First-principles data

Formula	Symmetry	Case	Functional	Remark	Result	observed
AgCaAlAs2	Pmmm	-	PW91	-	density of states within about 0.2 eV of the Fermi level 0.345 states/eV per atom	-
HfTa2ZrSi4	Pmm2	-2% isotropic strain within the (001) plane	rev-vdW-DF2	-	density of states within about 0.2 eV of the Fermi level 0.657 states/eV per atom	-
CoFe	P-6m2	uniaxially strained by +2% along [0001], zero transverse strain	DFT (LDA)	doubtful	density of states within about 0.2 eV of the Fermi level 1.914 states/eV per atom; mean Fermi velocity 2.414 10⁵ m/s; energy relative to the unstrained cell 8.075 meV/atom; uniaxial stress, positive in tension 11.85 GPa	-
BaSi2 (barium disilicide)	P6/mmm	pressure: 2 GPa	RPBE	-	density of states within about 0.2 eV of the Fermi level 0.633 states/eV per atom	-
TaW	Cmmm	-4.5% uniaxial strain along [010], other dimensions held	rSCAN	-	density of states within about 0.2 eV of the Fermi level 0.690 states/eV per atom; mean Fermi velocity 6.833 10⁵ m/s	-
TaNb2C3	Immm	[010], [100] shear strain component = +4.5%	r²SCAN+rVV10	-	density of states within about 0.2 eV of the Fermi level 0.320 states/eV per atom	-
RhCuAl4	P4/mmm	-	revPBE	-	density of states within about 0.2 eV of the Fermi level 0.464 states/eV per atom	-
CoZnSi2As2	R3m	-	AM05	-	density of states within about 0.2 eV of the Fermi level 0.461 states/eV per atom	-
Cu2Sb (dicopper antimonide)	P4/nmm	-	WC	-	density of states within about 0.2 eV of the Fermi level 0.294 states/eV per atom	-
KLaHfFeO6	F-43m	-	PBE+U	-	density of states within about 0.2 eV of the Fermi level 0.131 states/eV per atom; spin polarisation near the Fermi level 100 %; largest spin moment on one atom 3.697 μB	-
SiPb	I-4m2	on the lattice of SiSn	DFT (LDA)	-	density of states within about 0.2 eV of the Fermi level 0.406 states/eV per atom; mean Fermi velocity 12.90 10⁵ m/s	-
SnSi3C2Ge2	Cm	+0.5% biaxial strain in the (010) plane	DFT (PBE)	-	density of states within about 0.2 eV of the Fermi level 0.256 states/eV per atom; energy relative to the unstrained cell 0.371 meV/atom; mean in-plane stress, positive in tension 0.843 GPa	-
L10 FePd	P4/mmm	at 7.5 GPa	DFT (PBE)	-	density of states within about 0.2 eV of the Fermi level 0.643 states/eV per atom; mean Fermi velocity 4.698 10⁵ m/s; spin polarisation near the Fermi level -58.02 %; largest spin moment on one atom 2.973 μB	FePd (P4/mmm) at ambient pressure: ordered moment 3.01 μB (for Fe, extrapolated from room temperature to 0 K, by neutron diffraction)
TiVGeSi3	C2	-2.4% uniaxial strain parallel to [100]	DFT (PBE)	-	density of states within about 0.2 eV of the Fermi level 0.371 states/eV per atom; energy relative to the unstrained cell 7.994 meV/atom; uniaxial stress, positive in tension -7.551 GPa	-
NbReS2Se2	P3m1	-	DFT (PBE)	-	density of states within about 0.2 eV of the Fermi level 0.726 states/eV per atom; spin polarisation near the Fermi level 12.66 %; largest spin moment on one atom 0.307 μB	-
IrPtGe2	Pmn21	+1.6% isotropic strain within the (001) plane	DFT (PBEsol)	-	density of states within about 0.2 eV of the Fermi level 0.164 states/eV per atom; energy relative to the unstrained cell 7.266 meV/atom; mean in-plane stress, positive in tension 4.628 GPa	-
FeNiBP	Pm	pressure: 4 GPa	DFT (PBE)	-	density of states within about 0.2 eV of the Fermi level 0.549 states/eV per atom	-
NiAs-type CuSn	-	-	LAK	-	density of states within about 0.2 eV of the Fermi level 0.313 states/eV per atom; mean Fermi velocity 11.51 10⁵ m/s	-
Pt3SSe4Te	Cm	-	DFT (PBE)	-	density of states within about 0.2 eV of the Fermi level 0.440 states/eV per atom	-
BiO2	P42/mnm	+3.6% uniaxial strain along [001], other dimensions held	DFT (LDA)	-	density of states within about 0.2 eV of the Fermi level 0.386 states/eV per atom	-
Ti2SSe3	-	2D sheet, in-plane uniaxial ε = +1.5%, ⊥ shortest lattice translation	DFT (LDA)	doubtful	density of states within about 0.2 eV of the Fermi level 0.238 states/eV per atom	-
CdHgAsCl	P3m1	pressure: 1 GPa	PBE+D3	-	density of states within about 0.2 eV of the Fermi level 0.162 states/eV per atom	-
Ti2S3Se	-	sheet	DFT (PBE)	-	density of states within about 0.2 eV of the Fermi level 0.176 states/eV per atom	-
Si2CGe	Pmm2	-	WC	-	density of states within about 0.2 eV of the Fermi level 0.152 states/eV per atom; mean Fermi velocity 4.994 10⁵ m/s	-
InLiO	P4/mmm	-1.5% biaxial strain in the (001) plane	DFT (r2SCAN)	-	density of states within about 0.2 eV of the Fermi level 0.117 states/eV per atom; energy relative to the unstrained cell 3.559 meV/atom; mean in-plane stress, positive in tension -2.844 GPa	-
BiTe (bismuth monotelluride)	Fm-3m	(110) plane strained biaxially by +1.5%, remaining dimensions unchanged	DFT (PBE)	-	density of states within about 0.2 eV of the Fermi level 0.862 states/eV per atom; energy relative to the unstrained cell 4.475 meV/atom; mean in-plane stress, positive in tension 1.391 GPa	-
BiSbTe3	R3m	-	DFT (r2SCAN)	doubtful	density of states within about 0.2 eV of the Fermi level 0.084 states/eV per atom	-
MnFePtPd	Cmmm	-	DFT (PBEsol)	doubtful	density of states within about 0.2 eV of the Fermi level 0.952 states/eV per atom	-
Hg (mercury)	P6/mmm	-	RPBE	-	density of states within about 0.2 eV of the Fermi level 0.138 states/eV per atom	-
WC-type niobium nitride	-	+1% uniaxial strain parallel to [1-100]	DFT (PBEsol)	-	density of states within about 0.2 eV of the Fermi level 0.119 states/eV per atom; energy relative to the unstrained cell 1.610 meV/atom; uniaxial stress, positive in tension 5.030 GPa	-
Sn4Ge3Si3	Imm2	+0.75% uniaxial strain along [001]	DFT (r2SCAN)	doubtful	density of states within about 0.2 eV of the Fermi level 0.050 states/eV per atom	-
ScSbSeTe2	R3m	-	PBE+D3(BJ)	doubtful	density of states within about 0.2 eV of the Fermi level 0.021 states/eV per atom	-